Hg2SiTe4 (P1); hybrid DFT (HSE06); computed VBM–CBM gap: 1.08 eV
Ni$_3$Fe$_8$Mn (Pmmm, no. 47), at 7.5 gigapascals; hybrid DFT (HSE06); computed VBM–CBM gap: 0.00 eV
Al$_6$BAs$_7$ (R3m, no. 160); hybrid DFT (HSE06); computed VBM–CBM gap: 1.09 eV
PbSb2O6 (P-31m), -3% biaxial strain in the (0001) plane; DFT-LDA; computed VBM–CBM gap: 1.92 eV [measured: PbSb2O6 (P-31m): optical gap 3.54 eV (taking the edge as indirect, at an unstated temperature, by diffuse reflectance, on a powder)]